1. HfMn3CuZn (space group R3m): r2SCAN (remark: without LO-TO splitting) highest phonon wavenumber at q = 0 (without LO–TO splitting) 346 cm^-1
2. Ag2LaGeSi (space group #107), +1.2% biaxial strain in the (001) plane: SevenNet-0 (machine-learned potential) (remark: without LO-TO splitting) highest phonon wavenumber at q = 0 (without LO–TO splitting) 322 cm^-1
3. SrCa3O4 (space group Pm-3m), +3% biaxial strain in the (001) plane: rigid-ion Morse (force field) elastic strain energy 18.25 meV per atom, average in-plane stress (tensile positive) 6.148 GPa
4. CsRbHfBr6 (space group I-4): PET-MAD-S 1.6 (machine-learned potential) isotropic aggregate VS 1.171 km s⁻¹, ΘD (elastic) 118.5 K
5. ZnCdSSe (space group #115): PBEsol computed Eg (direct) 0.965 eV [experiment: Cd0.5Zn0.5S0.5Se0.5 (wurtzite, P63mc): band gap 2.45 eV (film, 300 K, optical transmission)]
6. GaAl2P3 (gallium aluminum phosphide) (space group #156), +3% uniaxial strain along [0001]: PET-OMAD-S+D3(BJ) (machine-learned potential) lattice thermal conductivity at 300 K, averaged over x, y and z 40.78 W m-1 K-1, κph(300 K) perpendicular to the c axis 46.10 W m-1 K-1, c-axis phonon thermal conductivity κph at T = 300 K 30.14 W m-1 K-1, directionally averaged lattice thermal conductivity at 300 K without isotope scattering 41.79 W m-1 K-1
7. NiSi2 (space group Fm-3m), -0.75% biaxial strain in the (110) plane: r2SCAN electronic DOS in a window of about ±0.2 eV centered on the Fermi energy 0.271 states/eV per atom, mean Fermi velocity ⟨vF⟩ 6.552 10⁵ m/s, orientationally averaged unscreened plasma frequency 5.353 eV, bulk resistivity × MFP, directional mean 13.71 10⁻¹⁶ Ω m², elastic strain energy 1.395 meV per atom, average in-plane stress (tensile positive) -2.318 GPa [experiment: unstrained NiSi2 (Fm-3m): plasma energy 4.6 eV]
8. α-PbO2-type GeO2 (space group #60): PBEsol static dielectric constant 14 [experiment: GeO2 (P42/mnm): static permittivity 14.5 (single crystal, in the basal plane, infrared reflectance)]